Calculated properties

HSE03 run on Pt3Cu [I4/mmm] finished: electronic DOS in a window of about ±0.2 eV centered on the Fermi energy = 0.998 states/eV per atom, mean carrier speed at the Fermi energy = 3.124 10⁵ m/s
HSE run on Al4NP2Sb [No. 115] (remark: without LO-TO splitting) finished: highest-frequency Γ mode without LO–TO splitting = 504 cm-1
PET-MAD-S 1.6+D3(BJ) (machine-learned potential) run on AlLaSe2 [No. 11] finished: volume per atom = 24 Å3/atom
HSE06+D3(BJ) run on gray Se, under 4 GPa finished: calculated energy gap = 1.0 eV; vs measured: Se (hexagonal selenium, P3121) at ambient pressure: band gap = 1.8 eV (quoted experimental value)
LDA run on BiInSr2O6 [No. 12] finished: formation energy = -2.4 eV/atom
HSE run on Al2AuAgS4 [No. 82] (remark: doubtful: the cell and its end members may not have kept one structure) finished: mixing enthalpy with respect to I-42d AgAlS2 and I-42d AuAlS2 = -0.393 meV/atom
optB88-vdW run on ordered W0.5Mo0.5Pt2 [No. 123] finished: single-crystal elastic constant C33 = 400.0 GPa, single-crystal elastic constant C44 = 101.8 GPa, Poisson's ratio (Voigt–Reuss–Hill average) = 0.314, polycrystalline longitudinal sound velocity = 4.656 km s⁻¹, speed of sound (shear waves, polycrystal) = 2.423 km s⁻¹, Debye temperature from elastic constants = 322.9 K
r²SCAN run on AlSc2Y3N6 [No. 123] finished: hole eff. mass (directional harmonic avg.) = 0.389 m_0
PET-OMat-S (machine-learned potential) run on ordered Mg0.25Cd0.75Se0.25Te0.75 [No. 160], +1.2% [11-20]/[0001] shear strain finished: strain energy = 0.180 meV/atom, shear stress σ_s = 0.143 GPa
r2SCAN+SOC run on ZnAuNiY [No. 160], +1.5% biaxial strain parallel to (0001) finished: volume per atom = 18 Å3/atom
PET-OMat-S (machine-learned potential) run on TiSiO4 [No. 13] finished: volume per atom = 9 Å3/atom
MACE-MPA-0 (machine-learned potential) run on Rh2IrSi2 [No. 12] finished: highest zone-center phonon frequency of the computed cell = 410.8 cm-1, mixing enthalpy with respect to P-3m1 Ir3Si2 and P-3m1 Rh3Si2 = 3.857 meV/atom
HSE run on NiAs-type MgSe [P63/mmc] finished: calculated smallest valence-to-conduction band gap at the same k-point = 3.376 eV; vs measured: MgSe (zincblende, F-43m): band gap = 4.0 eV
GGA-PBEsol run on CsRb2KH4 [P4/mmm] finished: total (electronic + ionic) dielectric constant = 13
r²SCAN run on NiRhCoAl [No. 47] (remark: doubtful) finished: volume per atom = 12 Å3/atom
r²SCAN run on ordered Hf0.5Zr1.5Pd [No. 99], under 8 GPa (remark: without LO-TO splitting) finished: highest-frequency Γ mode without LO–TO splitting = 243 cm-1
revTPSS run on Al6ZrY2 [No. 191] finished: electronic DOS in a window of about ±0.2 eV centered on the Fermi energy = 0.324 states/eV per atom
r²SCAN run on Cu3AsS4 [I-42m] finished: formation energy = -0.3 eV/atom; vs measured: Cu3AsS4 (enargite, Pmn21): formation enthalpy = -179 kJ/mol (298.15 K)
LDA run on Hg3AuPt2 [No. 123], under 3 GPa finished: electronic DOS in a window of about ±0.2 eV centered on the Fermi energy = 0.312 states/eV per atom
HSE run on V4SiSe8 [No. 216] finished: calculated energy gap = 0.0 eV
r²SCAN run on Ga2InBAs3P [No. 8] finished: average As nearest-neighbor distance = 2.252 Å, average P nearest-neighbor distance = 2.023 Å
HSE run on LaZnSi [I41md] finished: calculated energy gap = 0.0 eV
GGA-PBEsol run on CoAs2O6 [No. 162] (remark: not the ground state; without LO-TO splitting) finished: highest-frequency Γ mode without LO–TO splitting = 684 cm-1
GGA-PBEsol run on Ir2CuRu [No. 225] (remark: without LO-TO splitting) finished: highest-frequency Γ mode without LO–TO splitting = 200 cm-1